Calculations on NaIr$_{2}$GaAs (P4/nmm, no. 129) with r2SCAN meta-GGA yield a calculated energy band gap of 0.0 eV.
With r2SCAN meta-GGA, we obtain for double perovskite Sr2AlTaO6 (Fm-3m) (temperature: 300) a phonon thermal conductivity along the c axis at room temperature from r2SCAN Boltzmann transport calculations of 9.25 W m⁻¹ K⁻¹.
With r2SCAN meta-GGA, we obtain for V3P (P42/n) a ρ$_{0λ}$ of 25.9 10⁻¹⁶ Ω m², a (ρλ)_min (best transport axis) of 24.8 10⁻¹⁶ Ω m², a (ρλ)_max (worst axis) of 28.4 10⁻¹⁶ Ω m² and a spin polarization of the current (negative for minority spin) of 0.00 %.
With r2SCAN meta-GGA, we obtain for MoPt$_{4}$ (I4/m, no. 87) a magnetic moment of 0.0 Bohr magnetons per atom.
With r2SCAN meta-GGA, we obtain for rhombohedral bismuth ferrite(01-12) a γ$_{surf}$ of 0.7 J/m^2.
With r2SCAN+U, we obtain for IrV3O9 (C2/c) a shear modulus of 27 GPa and a Young's modulus (Y) of 69 GPa.
Calculations on Al$_{3}$CrO$_{6}$ (R3, no. 146) with r2SCAN, with HSE06's ε∞ yield a maximum phonon frequency ω$_{max}$ at Γ (with NAC) of 862 cm-1.
With r2SCAN meta-GGA, we obtain for BaSrPb2O6 (Pmc21) a formation energy from the elements of -1.9 eV atom⁻¹.
With r2SCAN+rVV10, we obtain for the (20-1) surface of Fe5B2 (C2/c) an electron work function of 4.8 eV.
Calculations on LaPt$_{2}$Si (Cmcm, no. 63) with a learned potential, harmonic, on a structure that the potential relaxed and DFT didn't yield a lowest zone-center optical phonon frequency (MLIP, imaginary shown as negative) of 66 cm-1, a maximum phonon frequency at Γ from a machine-learned interatomic potential (no NAC) of 393 cm-1, a lowest vibrational wavenumber among modes that double the unit cell (machine-learned force field, negative when imaginary) of 25 cm-1, an imaginary soft-mode frequency from an ML potential (most negative value, 0 if none) of -11 cm-1 and a highest phonon wavenumber calculated with a machine-learning force field of 393 cm-1.
With r2SCAN meta-GGA, we obtain for Hf$_{2}$ZrGaC (Cmcm, no. 63) a magnetic moment of 0.0 Bohr magnetons per atom.
Calculations on CoOs$_{3}$ (I4/mmm, no. 139) with r2SCAN meta-GGA yield a formation energy from the elements of 0.6 eV atom⁻¹.
With r2SCAN meta-GGA, we obtain for Zr$_{3}$TaC$_{4}$ (Pm-3m, no. 221) a Fermi-surface variation of the superconducting energy gap Δ calculated with r2SCAN of 45 %, an intrinsic coherence length ξ$_{0}$ from r²SCAN of 452 nm, a clean-limit London penetration depth (r2SCAN) of 47 nm, a r2SCAN product λ⟨ω²⟩ of EPC constant and mean square phonon frequency of 983 meV² and a logarithmic average phonon frequency ω$_{log}$ in r2SCAN of 30.2 meV.
With HSE06 hybrid DFT, we obtain for HfSi$_{2}$O$_{6}$ (C2/c, no. 15) a static dielectric constant ε$_{0}$ of 7.
With r2SCAN meta-GGA, we obtain for CuCdAlS3 (C2221) a calculated minimum direct band gap of 1.49 eV.
With r2SCAN meta-GGA, we obtain for Sc$_{4}$OsPt$_{3}$(111) (P4/mmm, no. 123) an electron work function of 3.8 eV.
Calculations on CuIn$_{5}$Se$_{8}$ (P-42m, no. 111) with r2SCAN meta-GGA yield a theoretical density of 5.34 g/cm³, a signed distance to the hull of all other phases (positive above) of -2 meV/atom and an energy of cohesion of 3.23 eV atom⁻¹.
With r2SCAN+U, we obtain for Mn3(AsO4)2 (I-4) a formation energy from the elements of -1.8 eV atom⁻¹. In experiments on Mn3(AsO4)2 (phase not stated), the formation enthalpy is -2366.3 kJ/mol, or -1.8865 eV/atom (single crystal, 298.15 K).
With r2SCAN meta-GGA, we obtain for Pd$_{5}$Al$_{3}$(010) (Pbam, no. 55) an electron work function of 4.4 eV.
Calculations on GaVO4 (Cmcm) (temperature: 300, mass of: Ga, mass: 52.0) with Boltzmann equation in r2SCAN+U, with Ga's mass set to 52 yield an orientation-averaged phonon thermal conductivity at room temperature from the Boltzmann transport equation using r²SCAN+U and a modified mass for one element of 13.59 W m⁻¹ K⁻¹, a phonon thermal conductivity κ$_{ph}$ in the best heat-conducting direction at room temperature with the mass of one atomic species altered (Boltzmann transport, r2SCAN with a Hubbard U correction) of 16.47 W m⁻¹ K⁻¹, a κ$_{lat}$ along the lowest-conductivity axis (T = 300 K, BTE, r²SCAN+U, mass of one atomic species changed) of 11.73 W m⁻¹ K⁻¹, a lattice thermal conductivity anisotropy ratio κ$_{max}$/κ$_{min}$ at room temperature (BTE, r2SCAN+U, one element's mass changed) of 1.40, an isotopically pure κ$_{lat}$ at room temperature (orientational average, phonon BTE, r²SCAN+U, mass substitution on one element) of 13.65 W m⁻¹ K⁻¹ and a mean fractional linewidth ⟨Γ/ω⟩ at room temperature from the phonon BTE (r2SCAN+U, one element assigned a different mass) of 1.52 %.
With r2SCAN meta-GGA, we obtain for Sc6IrZnO (F-43m) a shear modulus of 33 GPa and a Young's modulus (Y) of 90 GPa.
With r2SCAN meta-GGA, we obtain for NdOCl (P4/nmm) an atomic volume of 19 A^3/atom. In experiments on it, the volume is 18.25 Å³/atom (diffraction).
Calculations on Fe5Co3 (Im-3m) with r2SCAN meta-GGA yield a fraction of the positive contribution to thermal expansion canceled by modes with negative Grüneisen parameters at room temperature (r2SCAN) of 0.00 % and an orientationally averaged coefficient of linear thermal expansion α$_{L}$ at room temperature from fully quasiharmonic r²SCAN calculations of 9.7 ×10⁻⁶ K⁻¹.
Calculations on BaTi$_{2}$O$_{5}$ (barium dititanate) (C2, no. 5) with Boltzmann equation in r2SCAN yield a proportion of κ$_{L}$ due to wave-like phonon tunnelling at room temperature (Boltzmann equation, r2SCAN) of 25.79 %, a lattice thermal conductivity anisotropy ratio κ$_{max}$/κ$_{min}$ at room temperature (BTE, r2SCAN) of 1.33, a 300 K lattice thermal conductivity (LTC) in the lowest-κ direction from r2SCAN Boltzmann transport calculations of 2.32 W m⁻¹ K⁻¹, a mean relative spectral width of the phonon modes at room temperature from Boltzmann transport theory at the r²SCAN level of 3.65 % and a r2SCAN direction-averaged lattice thermal conductivity κ$_{L}$ at room temperature of 2.73 W m⁻¹ K⁻¹. When it is measured, the thermal conductivity is 0.0302 W/(cm K) (328.3 K).